Simulation summary

CdZn$_{4}$S$_{2}$Se$_{3}$ (Imm2, No. 44); Stillinger-Weber (force field); average volume per atom 23 Å^3/atom
Sr$_{3}$CoC$_{3}$P$_{2}$N (Pm, No. 6); PBEsol; average volume per atom 20 Å^3/atom
ZrTiMo$_{2}$Si$_{2}$ (Pmn2$_{1}$, No. 31); PBEsol; average volume per atom 16 Å^3/atom
Ag2Cu2O3 (I41/amd), at 9 GPa; r2SCAN; average volume per atom 12 Å^3/atom [experiment: Ag2Cu2O3 (I41/amd) at ambient pressure: volume 13.22 Å³/atom (diffraction)]
La2AuHgSi2 (P-6m2); PBEsol; average volume per atom 23 Å^3/atom
orthorhombic molybdenum hexafluoride, +1.5% uniaxial strain parallel to [001]; rev-vdW-DF2; average volume per atom 15 Å^3/atom [experiment: unstrained MoF6 (Pnma): volume 14.21 Å³/atom (diffraction)]
FeCo3Ni3 (R3m); SevenNet-0 (machine-learned potential); average volume per atom 11 Å^3/atom
Sn$_{4}$GeTe$_{5}$ (I4/mmm, No. 139), -1.5% uniaxial strain parallel to [001]; MS0; average volume per atom 30 Å^3/atom
AgCuF6 (R-3); PBEsol; average volume per atom 14 Å^3/atom
AgLi$_{2}$IrH$_{6}$ (P$\bar{3}$m1, No. 164), (0001)-plane biaxial strain: -0.5%; PBEsol; average volume per atom 10 Å^3/atom
Nb$_{5}$CrMn$_{4}$ (P4/mmm, No. 123); PET-OMat-S (machine-learned potential); average volume per atom 15 Å^3/atom
CsRbBa2P2 (P-4m2); PET-OMat-S (machine-learned potential); average volume per atom 41 Å^3/atom
In$_{3}$AlSb$_{2}$As$_{2}$ (P3m1, No. 156); PBE0; average volume per atom 30 Å^3/atom
WMo$_{3}$Se$_{8}$ (P$\bar{6}$m2, No. 187), (0001)-plane biaxial strain: -1%; r2SCAN+D3(BJ); average volume per atom 20 Å^3/atom
C8H14O6Se2 (P-1); r2SCAN+D3(BJ)-ATM; average volume per atom 9 Å^3/atom
Mo$_{3}$IrN (Pm$\bar{3}$m, No. 221); r2SCAN-L; average volume per atom 14 Å^3/atom
Hf$_{4}$Mn (I4/m, No. 87); PBEsol; average volume per atom 19 Å^3/atom
LiLa$_{2}$FeO$_{6}$ (R$\bar{3}$, No. 148), (11$\bar{2}$0)-plane biaxial strain: -3%; r2SCAN (remark: not the ground state); average volume per atom 11 Å^3/atom
Ti$_{4}$CdAu (Pmmn, No. 59); HISS (remark: doubtful: it relaxed to a cell whose proportions differ from the given one's by over 8%); average volume per atom 17 Å^3/atom
Ce$_{2}$PdRh$_{5}$B$_{2}$ (I4/mmm, No. 139); MACE-MPA-0 (machine-learned potential); average volume per atom 15 Å^3/atom
CoNiSn$_{6}$ (R$\bar{3}$, No. 148); PBEsol; average volume per atom 22 Å^3/atom
LaAu$_{2}$ (Cmmm, No. 65); PET-OMat-S (machine-learned potential); average volume per atom 25 Å^3/atom
SrZrSb2 (R-3m); PET-OMAD-S (machine-learned potential); average volume per atom 29 Å^3/atom
MgTiHgGa (Pmmm, No. 47); r2SCAN; average volume per atom 18 Å^3/atom
gadolinium trihydride (P6$_{3}$/mmc, No. 194), (0001)-plane biaxial strain: +1%; r2SCAN; average volume per atom 10 Å^3/atom [experiment: unstrained GdH3 (P-3c1): volume 10.13 Å³/atom (diffraction)]
LaNiNb2O7I (P4/mmm); r2SCAN; average volume per atom 15 Å^3/atom
V$_{5}$Se$_{2}$ (I4/mmm, No. 139); optPBE-vdW; average volume per atom 16 Å^3/atom
cubic calcium metasilicate perovskite (Pm$\bar{3}$m, No. 221); PET-OMat-S+D3(BJ) (machine-learned potential); average volume per atom 9 Å^3/atom [experiment: CaSiO3 (P-1): volume 13.23 Å³/atom (diffraction)]
MnSnGe (I4mm, No. 107); PBEsol; average volume per atom 17 Å^3/atom
Y$_{6}$WS$_{12}$ (R$\bar{3}$, No. 148); r2SCAN; average volume per atom 23 Å^3/atom
Fe$_{8}$Al$_{2}$Si (C2/m, No. 12), AFM, alternating (010) planes; PBEsol; average volume per atom 11 Å^3/atom
In$_{2}$AlGaP$_{2}$As$_{2}$ (Ima2, No. 46); HSE06; average volume per atom 24 Å^3/atom